{"compound": "rock-salt ILi", "system": "-0.75% biaxial strain in the (001) plane", "method": "HSE06@PBE", "computed bandgap energy [eV]": 5.25, "expt.": "unstrained ILi (NaCl structure, Fm-3m): band gap 6.1 eV"}
{"compound": "2H-SiC", "space_group": "P63mc", "system": "+0.5% biaxial strain in the (10-10) plane", "method": "HSE06@PBE", "computed bandgap energy [eV]": 3.16, "expt.": "unstrained SiC (2H, P63mc): band gap 3.33 eV (indirect)"}
{"compound": "fluorite-type H2La", "space_group": "Fm-3m", "system": "at 5 GPa", "method": "r2SCAN meta-GGA", "computed bandgap energy [eV]": 0.00, "expt.": "H2La (Fm-3m) at ambient pressure: band gap 0 eV (metallic, no gap)"}
{"compound": "cubic H2Lu", "system": "at 2 GPa", "method": "DFT-LDA", "computed bandgap energy [eV]": 0.00, "expt.": "H2Lu (cubic fluorite, Fm-3m) at ambient pressure: band gap 0 eV (metallic, no gap)"}